DFT results

Task: estimate the r2SCAN meta-GGA result for Sc2TiN3 (I4/mmm).
Answer: computed band-gap energy 0.00 eV

Task: estimate the DFT (PBEsol) result for Sb4SeTe5 (Imm2) (at 3 GPa) (remark: doubtful: it relaxed to a cell whose proportions differ from the given one's by over 8%).
Answer: computed band-gap energy 0.00 eV

Task: estimate the HSE06 hybrid DFT result for Hg3Pb4S3Se4 (R3m).
Answer: computed band-gap energy 0.33 eV

Q: What does HSEsol give for Sn5Si10C (P3m1)?
A: The computed band-gap energy is 0.00 eV.

Task: estimate the LC-ωPBE result for Cu2SiSe3 (Cc) ((100)-plane biaxial strain: +4.5%, cell clamped out of plane).
Answer: computed band-gap energy 5.70 eV

Task: estimate the HSE06 hybrid DFT result for Cu4ZnCdSn2S8 (C2) (biaxial ε∥ = +1%, (001) plane).
Answer: computed band-gap energy 1.35 eV

Q: What does DFT (PBEsol) give for Al3B2Sb5 (I-4m2) ((001)-plane biaxial strain: -4.5%, cell clamped out of plane) (remark: doubtful: the gap is so narrow that the bands may be crossed or inverted)?
A: The computed band-gap energy is 0.04 eV.

Experimentally, AgNCO (Cmcm) has an optical gap of 4.0 eV (optical).
Task: estimate the HISS result for AgNCO (Cmcm).
Answer: computed band-gap energy 3.79 eV